compound  space group  case  functional  remark  result  experiment
monoclinic Hf1 O8 Si1 Sn2  P2  -  r2SCAN+rVV10  doubtful  hole eff. mass (directional harmonic avg.) 2.342 m₀  -
rhombohedral Bi3 O6 Sc1  R3  -  LDA  doubtful  hole eff. mass (directional harmonic avg.) 1.438 m₀  -
Cs4P3Cl3  Cm  -  LDA  -  hole eff. mass (directional harmonic avg.) 4.787 m₀  -
3R-MoS2  R3m  +1.5% shear strain between [0001] and [11-20]  LDA  -  hole eff. mass (directional harmonic avg.) 0.655 m₀; strain-induced change in total energy 0.299 meV atom⁻¹; stress in shear 0.385 GPa  unstrained MoS2 (2H, P63/mmc): hole mass 0.8 m_e (in the basal plane, 20 K, ARPES)
Ba2MgCl4I2  I4/mmm  at 0.5 GPa  PBEsol  -  hole eff. mass (directional harmonic avg.) 1.226 m₀  -
orthorhombic Hf1 O6 Pb2 Ti1  Amm2  -  PW91  doubtful  hole eff. mass (directional harmonic avg.) 0.579 m₀  -
trigonal Al1 Ga3 N4  P3m1  (0001)-plane biaxial strain: +0.5%  GLLB-SC  -  hole eff. mass (directional harmonic avg.) 0.551 m₀  -
trigonal C2 Si9 Sn1  P3  (0001)-plane biaxial strain: +2%  GFN1-xTB (tight binding)  -  hole eff. mass (directional harmonic avg.) 0.848 m₀; strain-induced change in total energy 10.78 meV atom⁻¹; direction-averaged in-plane stress σ$_{ip}$ (positive for tension) 4.621 GPa  -